[r²SCAN+D3] orthorhombic Ta₂CaO₆: V/N = 12.3 Å3/atom; vs experiment: volume = 12.41 Å³/atom (diffraction)
[RPBE] α-WB: V/N = 10.6 Å3/atom; vs experiment: volume = 10.27 Å³/atom (diffraction)
[PBE0] InI [Cmcm]: V/N = 38.5 Å3/atom; vs experiment: volume = 37.35 Å³/atom (diffraction)
[r²SCANh] Rh₂Si [Pnma]: V/N = 13.0 Å3/atom
[PET-MAD (a learned potential that was trained on r²SCAN), at its own relaxed structure and not DFT's] MnP-type IrSi [Pnma]: V/N = 14.4 Å3/atom; vs experiment: volume = 13.99 Å³/atom (diffraction)
[DFT (PBEsol)] C40 NbSi₂: V/N = 14.4 Å3/atom; vs experiment: volume = 14.60 Å³/atom (diffraction)
[vdW-DF-cx] La₂O₆S [C2/c]: V/N = 13.5 Å3/atom
[vdW-DF3-opt2] Bi₂SrO₆ [P-31m]: V/N = 16.1 Å3/atom; vs experiment: volume = 15.77 Å³/atom (diffraction)